According to r2SCANh, K2Mn2OS2 [I4/mmm] has a r²SCANh bandgap Eg of 2.57 eV and a ΔEg (smallest vertical gap minus band gap, r²SCANh) of 0.76 eV.

At the r2SCANh level, Li3Fe2As3O8 [Pm, monoclinic] shows a r²SCANh bandgap Eg of 2.54 eV and a ΔEg (smallest vertical gap minus band gap, r²SCANh) of 0.00 eV.

At the r2SCANh level, ZrMoBr2Cl6 [P2, monoclinic] shows a r²SCANh bandgap Eg of 1.50 eV and a ΔEg (smallest vertical gap minus band gap, r²SCANh) of 0.02 eV.

At the r2SCANh level, K2FeO4 [C2/m, monoclinic] shows a r²SCANh bandgap Eg of 2.88 eV and a ΔEg (smallest vertical gap minus band gap, r²SCANh) of 0.00 eV.

At the r2SCANh level, tolbachite (CuCl2) shows a r²SCANh bandgap Eg of 2.34 eV and a ΔEg (smallest vertical gap minus band gap, r²SCANh) of 0.04 eV.

At the r2SCANh level, La2NiAlO6 [C2/m, monoclinic] shows a r²SCANh bandgap Eg of 1.44 eV and a ΔEg (smallest vertical gap minus band gap, r²SCANh) of 0.20 eV.

According to r2SCANh, Ca2CuO3 [Immm, orthorhombic] has a r²SCANh bandgap Eg of 2.65 eV and a ΔEg (smallest vertical gap minus band gap, r²SCANh) of 0.22 eV. In experiments on it, the band gap is 1.7 eV (electron spectroscopy).

According to r2SCANh, beta-MnO2 [P42/mnm, tetragonal] has a r²SCANh bandgap Eg of 1.50 eV and a ΔEg (smallest vertical gap minus band gap, r²SCANh) of 0.00 eV. Experiment gives MnO2 (P42/mnm) a band gap of 0.26 eV (β).